Benchmark for Cu2(OH)3Cl (P21/c)

Volume: calculated: r2SCAN 10.48 Å³/atom; r2SCAN+U 10.49 Å³/atom | expt.: 10.53 Å³/atom (294 K, diffraction); 10.45 Å³/atom (diffraction); 10.57 Å³/atom (diffraction)